Computed values

CaPd5 in P6/mmm, No. 191, +0.8% biaxial strain in the (0001) plane by PBEsol -> lattice constant a 5.299 Å, lattice constant c 4.360 Å, density 8.961 g/cm³, mean distance to the nearest neighbour 2.722 Å, shortest distance from Ca to its first shell of neighbours 3.060 Å, longest distance from Ca to its first shell of neighbours 3.431 Å [expt.: unstrained CaPd5 (P6/mmm): a = 5.147, c = 4.224 Å (diffraction)]